Simulation summary

Compound, Symmetry, Case, Theory, Remark, Result, observed
tetragonal ordered InP0.5As0.5, I-42d, +0.5% uniaxial strain along [001], PET-MAD-S 1.6 (machine-learned potential), -, "strain-induced change in total energy 0.185 meV atom⁻¹; uniaxial stress (+ tensile, − compressive) 0.322 GPa", -
monoclinic AlNbP2Cl2, P2/m, -, rev-vdW-DF2, -, DOS within ~0.2 eV of E_F 0.440 states/eV per atom, -
orthorhombic In2O3, Pnma, -, MACE-MPA-0 (machine-learned potential), -, average volume per atom 12.5 Å³ per atom, In2O3 (R-3c): volume = 12.61 Å³/atom (diffraction)
rhombohedral Zr6NbN7, R-3m, -0.5% biaxial strain in the (0001) plane, DFT-PBEsol, -, perpendicular strain ε_⊥ along the (0001) normal 0.457 %, -
cubic Ir, Im-3m, -, DFT-PBE, -, D_calc 21.14 g/cc; mean NN distance 2.697 Å; unit-cell parameter a 3.114 Å; shortest Ir nearest-neighbor distance 2.697 Å, Ir (Fm-3m): density = 22420 kg/m³ (at STP)
monoclinic NbTi3Si2Ge2, Pm, -, r2SCAN+D3(BJ), doubtful: it includes the strain energy of another functional's geometry, enthalpy of formation -0.49 eV atom⁻¹, -
orthorhombic Ge2BiTaO6, Amm2, -, MACE-MPA-0 (machine-learned potential), without LO-TO splitting, highest phonon wavenumber at q = 0 (without LO–TO splitting) 755 cm-1, -
HfGe2Si3N8, C2, -1% biaxial strain in the (001) plane, DFT-r2SCAN, -, longest center-to-vertex distance in the Si coordination polyhedron 1.812 Å; perpendicular strain ε_⊥ along the (001) normal 0.490 %, -
wurtzite BP, -, -, GFN1-xTB (tight binding), -, elastic stiffness coefficient c44 114.1 GPa; polycrystalline Poisson's ratio ν (Hill average) 0.171; Vickers hardness H_V from an empirical formula 20.69 GPa; v_L (polycrystal) 10.92 km s⁻¹; polycrystalline shear wave velocity 6.879 km s⁻¹; elastic-constant Debye temperature T_D 985.1 K, "BP (F-43m): Poisson's ratio = 0.19, nanoindentation hardness = 26 GPa (polycrystal, load 0.5 N, Berkovich nanoindentation), Debye temperature = 985 K"
orthorhombic LaGaO3, Imma, -1.5% uniaxial strain along [001], MACE-MPA-0+D3(BJ) (machine-learned potential), -, average volume per atom 11.8 Å³ per atom, unstrained LaGaO3 (Pnma): volume = 11.78 Å³/atom (diffraction)
tetragonal NaLaTi2O6, P4/mmm, +3.38% shear strain between [110] and [001], MACE-MPA-0 (machine-learned potential), -, strain-induced change in total energy 3.669 meV atom⁻¹; shear component of the stress tensor 2.895 GPa, -
h-BN, -, -, rev-vdW-DF2, -, unit-cell parameter a 2.510 Å; unit-cell parameter c 6.548 Å; D_calc 2.307 g/cc; mean NN distance 1.449 Å, "a = 2.5, c = 6.6 Å (hexagonal (h-BN)), density = 2.27 g/cm³ (h-BN)"
tetragonal LiYO2, I41/amd, on the lattice of LiInO2, HSE06@PBE, -, calculated minimum vertical band gap 5.984 eV, -
SnZnTe2, R-3m, -, DFT-PBEsol, -, DOS within ~0.2 eV of E_F 0.323 states/eV per atom; average band velocity magnitude at E_F 7.659 10⁵ m/s, -
YMn2Sb2, P-3m1, at 6 GPa, DFT-PBE, -, average volume per atom 22.1 Å³ per atom, -
tetragonal FeCo6Pt7, P4/mmm, -1.5% biaxial strain in the (001) plane, MACE-MPA-0 (machine-learned potential), -, average volume per atom 13.4 Å³ per atom, -